Crystal	Symmetry	Case	measured	Functional	Calculated energy gap [eV]
GaAl2P2Sb	P3m1, no. 156	-	-	HSE06@PBE	0.80
hcp ruthenium metal	-	at 6 GPa	Ru (P63/mmc) at ambient pressure: band gap = 0 eV (a metal, no gap)	DFT-r2SCAN	0.00
MgZnSe2	P3m1	-	-	HSE06@PBE	2.65
rock salt scandium arsenide	-	at 4 GPa	ScAs (Fm-3m) at ambient pressure: band gap = 0 eV (metallic, no gap)	DFT-r2SCAN	0.00
HP3-silicon disulfide	-	-	-	AM05	2.87
AlBNP	R3m	+4.5% shear strain between [1-100] and [0001]	-	PBE0@PBE	1.89
GaBP2	P-4m2, no. 115	(001) in-plane biaxial strain of +2%	-	mBJ	1.43
BeCdZnTe3 (beryllium cadmium zinc telluride)	P3m1, no. 156	-	-	HSE06@PBE	2.07